First-principles data

r2SCAN+rVV10 run on AgInSe2 [R-3m] finished: formation energy = -0.48 eV per atom; vs measured: AgInSe2 (I-42d): formation enthalpy -241.8 kJ/mol
r²SCAN run on TiVAs₂ [P3̄m1] finished: formation energy = -0.85 eV per atom
r²SCAN run on Mn₂PtN [I4̄m2] finished: formation energy = -0.52 eV per atom
r2SCAN+rVV10 run on Y₃(C₆N₉)(CN₂)₃ [C2/m] finished: formation energy = -0.45 eV per atom
r²SCAN run on Sc₆MnNi [Amm2] finished: formation energy = -0.12 eV per atom
r2SCAN+U run on Ti₃SiO₆ [Cmcm] finished: formation energy = -3.05 eV per atom
r2SCAN+rVV10 run on ScP [P6₃/mmc] finished: formation energy = -1.65 eV per atom; vs measured: ScP (Fm-3m): formation enthalpy -1.78 eV/atom (298 K, Knudsen effusion at 1767-2209 K)
r2SCAN+rVV10 run on W₃RhP₂ [Imm2] finished: formation energy = -0.31 eV per atom
r²SCAN run on WCo₆Si [P6̄m2] finished: formation energy = 0.05 eV per atom
r2SCAN+rVV10 run on Co₃TiS₅ [Cm] finished: formation energy = -0.73 eV per atom
r2SCAN+rVV10 run on MgCoSb₆ [Pmmm] finished: formation energy = -0.05 eV per atom
r²SCAN run on LuScAl₂O₆ [Pmc2₁] finished: formation energy = -3.58 eV per atom
r²SCAN run on Tc₃MnC [Pm3̄m] finished: formation energy = 0.07 eV per atom
HSE06+D3 run on Sc₂SnSb₂S₈ [C2/m] finished: formation energy = -1.02 eV per atom
r²SCAN run on Ti₂NbSn [P4₂/mmc] finished: formation energy = -0.28 eV per atom
r²SCAN run on W₄CrFePtCu [P2₁/m] finished: formation energy = -0.03 eV per atom